Simulation summary

1. NdSeF (Cmme, #67), constrained to the NdTeF lattice: PBEsol+U largest spin moment on one atom 2.948 μB
2. LaRhP (P63/mmc, #194): SevenNet-0 (machine-learned potential) (remark: without LO-TO splitting) top optical phonon 254 cm-1
3. Na5Ga2 (R-3m, #166): r²SCAN volume 25.4 Å³/atom
4. Cu2Te2Se (R-3m, #166): HSE06 bulk modulus 65 GPa
5. TiW2CN2 (P3m1, #156): HSE06 volume 10.0 Å³/atom
6. Cu3Au-type HfIr3: HSEsol volume 14.9 Å³/atom; vs experiment: volume = 15.23 Å³/atom (diffraction)
7. Al2Ga2GeSb2Te (C2, #5): r²SCAN+D3(BJ) energy of formation -0.22 eV/atom
8. La4NiIn3 (Pmm2): MACE-MPA-0 (machine-learned potential) (remark: without LO-TO splitting) top optical phonon 150 cm-1